RuO2 (P42/mnm); HISS; average volume per atom 10 Å³/atom; vs measured: volume 10.45 Å³/atom (diffraction)
CuCeOTe (P4/nmm, No. 129); mBEEF; average volume per atom 20 Å³/atom
In<sub>6</sub>PSb<sub>5</sub> (Pmm2, No. 25); PET-OMat-S (machine-learned potential); lowest optical phonon frequency at Γ (imaginary shown as negative) 27.35 1/cm; directionally averaged lattice thermal conductivity κ<sub>L</sub> at 300 K 6.672 W/m-K; κ<sub>l</sub>,avg (300 K, no isotope scattering) 6.691 W/m-K
intermetallic AuIn<sub>2</sub> (Fm-3m, No. 225), ε = +1.5% along [110], all other strain components zero; r²SCAN (remark: without LO-TO splitting); top zone-centre optical mode 115 1/cm
titanium palladium silicide (Ti<sub>2</sub>PdSi<sub>2</sub>) (Immm, No. 71); HSE03; lowest optical phonon frequency at Γ (imaginary shown as negative) 146.0 1/cm
N (P6<sub>3</sub>/mmc, No. 194); rev-vdW-DF2; average volume per atom 21 Å³/atom
T′-CuLa<sub>2</sub>O<sub>4</sub> (I4/mmm, No. 139), (110)-plane biaxial strain: +3%; WC; DOS within ~0.2 eV of E<sub>F</sub> 0.127 states/eV per atom
intermetallic VFe<sub>4</sub>Pd (F-43m, No. 216); PBEsol (remark: doubtful); lowest optical phonon frequency at Γ (imaginary shown as negative) 142.1 1/cm
Zr2AgIn (Pmmm); HSE06 (remark: without LO-TO splitting); top zone-centre optical mode 214 1/cm
intermetallic AgAu<sub>3</sub>Sn (Cm, No. 8); r2SCAN+rVV10 (remark: doubtful: it includes the strain energy of another functional's geometry); heat of formation 0.0 eV/atom
tantalum niobium nitride (Ta<sub>2</sub>NbN<sub>3</sub>) (Cm, No. 8); HSE06; DOS within ~0.2 eV of E<sub>F</sub> 0.024 states/eV per atom
intermetallic Ir<sub>4</sub>Co (R-3m, No. 166); HSE06; calculated energy band gap 0.0 eV
Mg3AuCu2 (P-3m1); PET-OMat-S (machine-learned potential); lowest optical phonon frequency at Γ (imaginary shown as negative) 69.99 1/cm
Pb<sub>4</sub>SeS<sub>2</sub>Te (C2/m, No. 12); HSEsol (remark: doubtful); effective mass of electrons 0.14 m_0
MgTaCu2 (P4/mmm); HSE06; heat of formation 0.1 eV/atom
In<sub>4</sub>GaAs<sub>3</sub>P<sub>2</sub> (R3m, No. 160); PET-MAD-S 1.6 (machine-learned potential); Voigt–Reuss–Hill shear modulus 28.76 GPa; E<sub>VRH</sub> 74.42 GPa; elastic constant C<sub>11</sub> 101.6 GPa; elastic constant C<sub>12</sub> 40.56 GPa; elastic constant C<sub>13</sub> 34.49 GPa; elastic constant C<sub>33</sub> 119.6 GPa
AlInCu<sub>2</sub>Ni<sub>2</sub>Ti<sub>2</sub> (P-4m2, No. 115); rVV10; heat of formation -0.4 eV/atom
Mg<sub>5</sub>S<sub>4</sub>Se (I4/mmm, No. 139); LDA; heat of formation -1.5 eV/atom
Al<sub>2</sub>Mg<sub>2</sub>S<sub>3</sub>Te<sub>2</sub> (P-3m1, No. 164); HSE06+D3; average volume per atom 24 Å³/atom
Be<sub>2</sub>Li<sub>2</sub>PAs (P-6m2, No. 187); PBEsol; heat of formation -0.5 eV/atom
Fe3PtCo2 (Cmmm); PBEsol; elastic-constant Debye temperature T<sub>D</sub> 381.1 K
zirconium molybdenum sulfide (ZrMoS<sub>4</sub>) (Pm, No. 6); GFN1-xTB (tight binding) (remark: doubtful: it relaxed to a cell whose proportions differ from the given one's by over 8%); average volume per atom 19 Å³/atom
SnCdCu<sub>2</sub>S<sub>2</sub>Se<sub>2</sub> (C2, No. 5), (001)-plane biaxial strain: +0.75%; PET-OMAD-S (machine-learned potential); average volume per atom 22 Å³/atom
scandium selenide (Sc<sub>2</sub>Se) (I4/mmm, No. 139); r²SCAN (remark: without LO-TO splitting); top zone-centre optical mode 299 1/cm
Mg<sub>2</sub>BaAs<sub>2</sub>O<sub>8</sub> (R-3, No. 148); WC (remark: doubtful: it includes the strain energy of another functional's geometry); heat of formation -2.1 eV/atom
As<sub>4</sub>Se<sub>3</sub> (R-3m, No. 166), at 3 GPa; vdW-DF3-opt1 (remark: without LO-TO splitting); top zone-centre optical mode 263 1/cm
lanthanum lutetium sulfide (LaLuS<sub>2</sub>) (R-3m, No. 166); SOGGA; DOS within ~0.2 eV of E<sub>F</sub> 0.446 states/eV per atom; ⟨v<sub>F</sub>⟩ 6.212 10⁵ m/s; ħω_p (directional average) 5.120 eV; ab-plane unscreened plasma frequency 5.199 eV; free-carrier plasma energy in the c direction 4.958 eV; orientationally averaged ρλ figure of merit 14.49 10⁻¹⁶ Ω m²
HgSnSrO<sub>2</sub>Cl<sub>2</sub> (Cm, No. 8); r²SCAN; lowest optical phonon frequency at Γ (imaginary shown as negative) 67.95 1/cm; ⟨ε<sub>∞</sub>⟩ 4.173; isotropically averaged refractive index n(λ → ∞) 2.043
hafnium titanium carbide (HfTi<sub>3</sub>C<sub>4</sub>) (Pm-3m, No. 221); PBEsol; Poisson's ratio (Voigt–Reuss–Hill average) 0.210; polycrystalline longitudinal elastic wave velocity v<sub>l</sub> 8.323 km/s; polycrystalline shear wave velocity 5.044 km/s; elastic-constant Debye temperature T<sub>D</sub> 756.9 K
magnesium zinc silicide (MgZnSi) (P-62m, No. 189); LDA; average volume per atom 16 Å³/atom
intermetallic MgPt<sub>2</sub>In (I4/mmm, No. 139), (001)-plane biaxial strain: -3%; HSE06; DOS within ~0.2 eV of E<sub>F</sub> 0.174 states/eV per atom; ⟨v<sub>F</sub>⟩ 14.05 10⁵ m/s; energy relative to the unstrained structure 20.68 meV/atom; average in-plane stress (tensile positive) -7.552 GPa
LaCu5F8 (I-4m2); PBEsol; calculated minimum direct band gap 0.762 eV